Calculated properties

Formula & Space group & Functional & Calculated band gap [eV] & measured \\
\hline
KCrF₃ (potassium trifluorochromate(II)) & I4/mcm & r²SCAN+rVV10 & 1.4 & - \\
Rb₂Cr₃Se₄ & Cm & r²SCAN+rVV10 & 0.7 & - \\
LiSCN (lithium sulfocyanate) & Pnma & HSE06 & 4.6 & - \\
Hg₂SiSBr₃ & P1̄ & HSE06 & 2.4 & - \\
HfZrCu & P4/nmm & r2SCAN & 0.0 & - \\
RbBrCl2 & Pnma & G0W0 with spin-orbit coupling & 5.3 & - \\
BaCaNH & R3̄m & r²SCAN+rVV10 & 2.2 & - \\
BaNbO₃F & Cmc2₁ & HSE06 & 4.8 & - \\
Cs₂Lu₂Sn₃O₁₀ & C2/m & r2SCAN & 3.1 & - \\
alpha-Tl2TeO3 & Pban & HSE06 & 2.5 & - \\
TaOCl₂ (tantalum oxydichloride) & C2/m & r²SCAN+rVV10 & 1.1 & - \\
Mg₂Zn₂Nb₂O₉ & P3̄c1 & HSE06 & 4.5 & - \\
Na3La3Sn2Se8 & C2 & HSE06 & 1.6 & - \\
Be₂AlTe₂Cl₃ & C2 & HSE06 & 4.4 & - \\
Li₅Cd₂O₄ & P2/c & HSE06 & 1.9 & - \\
Rb2Hf2O5 & C2/m & HSE06 & 5.2 & - \\
W₄P₄Se₅S₆ & P3 & HSE06 & 2.0 & - \\
Nb₃Au₂ & I4/mmm & r2SCAN & 0.0 & - \\
SrCuTeF & P4/nmm & r²SCAN+rVV10 & 1.8 & - \\
CsRbPd₂Te₄ & R3̄m & HSE06 & 0.0 & - \\
γ-Sr₂GeSe₄ & - & HSE06 & 2.7 & band gap = 2.0 eV (optical) \\
RbHSe (rubidium hydroselenide) & P2₁/m & HSE06 & 3.6 & - \\
KNa₇Be₄I₁₆ & Pm & HSE06 & 5.1 & - \\
Sr₂SF₂ & P3̄m1 & r2SCAN & 3.9 & - \\